Computed values

When Ti3Nb3HgIn (space group R3) is calculated with r2SCAN, the density is 8.45 g/cm³, the energy above competing phases is 50 meV/atom and the states at Fermi level is 1.34 per eV per atom.
We ran r²SCAN+rVV10 on CsF6Sb (space group R-3, rhombohedral) and found that its volume is 17.1 Å³ per atom. Experimentally, it has a volume of 18.62 Å³/atom (diffraction).
When BaBiLaS3Se (space group Pnma, orthorhombic) is calculated with r²SCAN, of the electrons alone, at long wavelengths, the refractive index is 2.750 and the birefringence is 0.197.
When IrLu2Pt (space group Fm-3m, cubic) is calculated with r2SCAN, the resistivity at 300 K of a square wire 8 nm wide in r2SCAN is 12.3 μΩ cm.
When cubic CaZrF6 (space group Fm-3m) is calculated with r²SCAN+rVV10, the density is 2.64 g/cm³, the energy above competing phases is 76 meV/atom and the cohesive energy is 5.80 eV/atom.
When Tb3InN (space group Pm-3m) is calculated with r2SCAN, the formation energy is -1.18 eV per atom.
When H6Mg2NiTi (space group P4/mmm, tetragonal) is calculated with r²SCAN+rVV10, the share of sunlight that a flat surface absorbs is 52 %, the plasmonic quality −ε1/ε2 at 1064 nm is 0.03, the reflectance at 1064 nm is 55 %, the transmittance of daylight through a film 10 nm thick is 52 % and the contrast of the reflectance between polarisations at 1064 nm is 32 points.
We ran r2SCAN on Cr2O8RbTl3 (space group P21/m, monoclinic) and found that its electronic permittivity by r2SCAN is 4.28.